First-principles data

* triclinic AsPO$_{2}$F$_{6}$ (#2): r2SCAN+D3(BJ) d$_{max}$ from F to its first coordination shell 1.731 angstrom
* cubic In$_{3}$HfN$_{4}$ (#221), -0.8% (110) biaxial strain: HSE average volume per atom 13 Å³ per atom
* Mg2SiO4 (I-42d): HSE computed min. direct gap 6.439 eV; vs experimental value: Mg2SiO4 (forsterite, Pnma): band gap 8.8 eV
* tetragonal Sn$_{2}$Rh (#140), +2% (110) biaxial strain: MS-B86bl mean density of states in a window of roughly ±0.2 eV centred on E$_{F}$ 0.411 states/eV per atom, strain energy E$_{s}$ 10.11 meV per atom, average in-plane stress (tensile positive) 4.080 GPa
* trigonal Ni$_{2}$LuCaAs$_{2}$ (#164): optB86b-vdW computed electronic band gap 0.0 eV
* YGaSi2 (P4/mmm): LDA mean density of states in a window of roughly ±0.2 eV centred on E$_{F}$ 0.381 states/eV per atom
* monoclinic In$_{2}$ScSbTe$_{6}$ (#6): rev-vdW-DF2 computed min. direct gap 0.899 eV
* InAl4PAs4 (R3m), +0.75% uniaxial strain along [0001]: GFN1-xTB (tight binding) strain energy E$_{s}$ 0.369 meV per atom, tension-positive uniaxial stress 0.672 GPa
* Au2O3 (Fdd2): r²SCAN average volume per atom 13 Å³ per atom; vs experimental value: volume 12.95 Å³/atom (diffraction)
* Na2LiAg3C6 (R32): MGGAC directionally averaged hole effective mass (harmonic mean) 1.503 mₑ
* AlWCN (P3m1): GGA-PBEsol average volume per atom 12 Å³ per atom
* hexagonal NaCsS (#187): PET-OMAD-S (machine-learned potential) lowest optical phonon frequency at Γ (imaginary shown as negative) 71.55 1/cm
* tetragonal CdCu$_{2}$Sr$_{2}$O$_{2}$S$_{2}$ (#139): MACE-MPA-0 (machine-learned potential) (remark: without LO-TO splitting) highest-frequency Γ mode without LO–TO splitting 618 1/cm
* trigonal CuAsTe (#164): GGA-PBEsol (remark: without LO-TO splitting) highest-frequency Γ mode without LO–TO splitting 245 1/cm
* tetragonal Ga$_{2}$FeTe$_{4}$ (#111): r²SCAN (remark: not the ground state) formation energy -0.3 eV/atom
* trigonal CuAg$_{2}$Pt$_{3}$ (#164), +2% [11$\bar{2}$0] uniaxial strain: PET-MAD-S 1.6 (machine-learned potential) strain energy E$_{s}$ 3.670 meV per atom, tension-positive uniaxial stress 3.653 GPa